Within DFT-HSE06, half-Heusler AsHfRh is found to have a theoretical smallest valence-to-conduction band gap at the same k-point of 1.048 eV.

Within DFT-PBEsol, Nb<sub>2</sub>Ni (#140) is found to have a DOS near E<sub>F</sub> (about ±0.2 eV) of 1.183 states/eV per atom.

Experiment gives CN2Zn (I-42d) a volume of 13.16 Å³/atom (293 K, diffraction). Within DFT-PBEsol, CN<sub>2</sub>Zn (#119) is found to have a mean atomic volume of 12.9 A^3/atom.

Se<sub>2</sub>Te<sub>2</sub>VW (#156) was studied in LDA+SOC, where its DOS near E<sub>F</sub> (about ±0.2 eV) equals 0.420 states/eV per atom, its max. atomic spin moment m<sub>s</sub> equals 0.676 μB and its max. abs. orbital moment on a single atom equals 0.001 μB.